Computed values

Compound  Symmetry  Case  measured  Method  Remark  Result
rock-salt InN  Fm-3m  -  InN (F-43m): highest zone-centre phonon = 457 cm⁻¹ (film, Raman scattering)  WC  without LO-TO splitting  highest optical phonon frequency at Γ 274 cm⁻¹
In3Ga2AlSb6  C222  -  -  DFT (r2SCAN)  -  average volume per atom 32.0 Å³ per atom
Sn₂GeMgO₄  -  sheet, ε_xx = +1.6%, other strain components zero, x ∥ shortest lattice vector  -  HSE06@PBE  doubtful  electron affinity (EA) 1.93 eV
orthorhombic PtGe₂  Pnnm  -  -  DFT (r2SCAN)  -  first-shell Ge bond distance (max.) 2.542 angstrom
orthorhombic SnSi₂O₆  C222  -  -  SCAN  doubtful: it includes the strain energy of another functional's geometry  ΔH_f -2.49 eV/atom
cubic Co₄MoTa  F4̄3m  -  -  LDA (VWN)  -  electronic density of states near the Fermi level (within about 0.2 eV) 1.718 states/eV per atom
CdI2-type PtSe₂  -  -  -  PBE+D3(BJ)  -  electronic density of states near the Fermi level (within about 0.2 eV) 0.245 states/eV per atom; avg. Fermi velocity v_F 4.599 10⁵ m/s; Voigt–Reuss–Hill shear modulus 43.76 GPa; Hill-averaged Young's modulus 108.7 GPa; C11 192.4 GPa; C12 61.76 GPa
hexagonal InS  P6̄m2  -  InS (orthorhombic, Pnnm): band gap = 2.11 eV (single crystal, 10 K, optical absorption)  r2SCAN+rVV10  -  computed bandgap energy 1.22 eV
trigonal Mg₃SSeTe  P3m1  -  -  DFT (LDA)  -  ΔH_f -1.17 eV/atom
tetragonal OsZnSrO₄  I4mm  -  -  DFT (r2SCAN)  -  ΔH_f -1.50 eV/atom
rhombohedral Sb  R3̄m  (0001) in-plane biaxial strain of +1.2%  unstrained Sb (R-3m): volume = 29.99 Å³/atom (78 K, diffraction)  DFT (LDA)  -  average volume per atom 29.5 Å³ per atom
Ti3TaO8  P2/m  on the lattice of Ti3VO8  -  DFT (r2SCAN)  -  maximum local spin moment 0.154 μB